Computed values

PW91 run on IrCu (Pm-3m) finished: density of electronic states g(E) within roughly 0.2 eV on either side of the Fermi level = 1.751 states/eV per atom, mean magnitude of the group velocity on the Fermi surface = 3.122 10⁵ m/s
PET-OMat-S (machine-learned potential) run on Ga5InAs6 (P3m1) finished: Hill-averaged shear modulus GH = 34.00 GPa, E_VRH = 84.88 GPa, single-crystal elastic constant C11 = 105.6 GPa, single-crystal elastic constant C12 = 33.32 GPa, single-crystal elastic constant C13 = 27.51 GPa, single-crystal elastic constant C33 = 117.8 GPa
PBE run on Ba2ZrTiO6 (P4/mmm), +0.75% isotropic strain within the (001) plane finished: electron effective mass = 0.66 m₀
HSE06@PBE run on cubic Si3N4 finished: theoretical VBM–CBM gap = 4.6 eV; vs observed: band gap = 4.8 eV (cubic spinel, powder, soft X-ray absorption and emission spectroscopy)
PBE run on ZrGe3O8 (P2/c), P2/c order with 25% unlike pairs (remark: doubtful: it includes the strain energy of another functional's geometry) finished: ΔE vs. C222 order = -17.45 meV/atom
PBE run on TaWMoN3 (R3), +1.5% biaxial strain in the (0001) plane finished: wavenumber of the lowest-lying optical phonon at the Brillouin zone centre (negative if imaginary) = 143.6 cm-1
MACE-MPA-0 (machine-learned potential) run on hexagonal Gd2O3 (P-3m1) finished: cell volume per atom = 14 A^3/atom; vs observed: Gd2O3 (Ia-3): volume = 15.80 Å³/atom (293 K, diffraction)
rVV10 run on ordered W0.5Mo0.5Se2 (P-6m2) finished: crystal density = 7.677 g/cm3, average nearest-neighbour interatomic distance = 2.577 Å, unit-cell parameter a = 3.360 Å, cell length c = 13.17 Å, ⟨dNN⟩ (Se site, 3-fold coordination) = 2.577 Å
PBE run on ordered Cd0.5Zn0.5Te (P-4m2), -2.4% isotropic strain within the (110) plane finished: cell volume per atom = 32 A^3/atom
PBEsol run on SrFI (P4/nmm) finished: electron effective mass = 0.38 m₀
PBEsol run on Sn3Ge3N8 (R3), -2.4% biaxial strain in the (0001) plane finished: cell volume per atom = 13 A^3/atom
PBEsol run on BAlAsN (P3m1) finished: bulk modulus B = 153 GPa
HSE06@PBE run on Tl2LiInCl6 (P-3m1) finished: theoretical min. direct gap = 4.891 eV
r²SCAN run on Cs2Ag3CrO4 (Ibam) finished: magnetic moment per atom = 0.2 μB/atom
PBE+D3(BJ) run on VSnSe4 (P-3m1) finished: unit-cell parameter a = 3.649 Å, cell length c = 23.34 Å, crystal density = 5.991 g/cm3, average nearest-neighbour interatomic distance = 2.611 Å, smallest first-neighbour distance of vanadium = 2.536 Å, maximum distance from V to its first-shell neighbors = 2.548 Å
LDA run on ZnSiN2 (R-3m) finished: cell volume per atom = 8 A^3/atom
r²SCAN run on TiNb2MoN4 (P3m1), +0.5% biaxial strain in the (11-20) plane finished: cell volume per atom = 10 A^3/atom
EAM (force field) run on CoPtCu (P3m1), +1.6% biaxial strain in the (0001) plane, other dimensions held finished: energy relative to the unstrained structure = 7.793 meV/atom, average of the two in-plane principal stresses (tension taken as positive) = 6.082 GPa
GFN1-xTB (tight binding) run on W2Mo2SeS7 (Cm) finished: wavenumber of the lowest-lying optical phonon at the Brillouin zone centre (negative if imaginary) = 23.12 cm-1
LDA run on MnVO4 (P21/c), +0.8% isotropic strain within the (010) plane finished: magnetic moment per atom = 0.6 μB/atom
PBEsol run on argutite (GeO2), -1% uniaxial strain parallel to [001] finished: theoretical VBM–CBM gap = 1.7 eV; vs observed: unstrained GeO2 (rutile, P42/mnm): band gap = 4.68 eV
PBE run on Cd2SSe (P4/mmm) finished: bulk modulus B = 66 GPa
PBEsol run on MoB2 (P63/mmc) finished: density of electronic states g(E) within roughly 0.2 eV on either side of the Fermi level = 0.210 states/eV per atom
PBE run on TaCo2As12 (C2/c) finished: cell volume per atom = 19 A^3/atom